compound  space group  system  theory  remark  conduction band minimum below the vacuum level [eV]  expt.
trigonal B2NP(11-20) surface  P3m1  5.8 Å thick film  DFT-PBE  -  4.41  -
α-gallium(III) oxide(0001) surface  R-3c  11.2 Å thick film  DFT (r2SCAN)  -  3.52  Ga2O3 (β): electron affinity 4 eV (bulk)
germanium diselenide  -  isolated sheet  PBE+D3(BJ)  -  4.35  -
zinc(II) oxide  -  film, in (10-10) orientation,, ~11 Å thick  optB88-vdW  -  4.96  -
wurtzite magnesia(11-20) surface  P6_3mc  6.6 Å thick film  hybrid DFT (HSE06)  -  2.15  MgO (Fm-3m): electron affinity 1 eV
monoclinic indium gallium selenide (In3GaSe4)  Pm  isolated sheet, 2 monolayers  PBE+D3(BJ)  doubtful  4.60  -
rhombohedral germanium monosulfide  R3m  isolated sheet, 3 monolayers  PBE0@PBE  doubtful  5.06  GeS (Pnma): electron affinity 4.11 eV (photoemission ionisation energy minus band gap)
indium gallium selenide (InGaSe2)  -  isolated sheet  DFT-PBEsol  -  4.03  -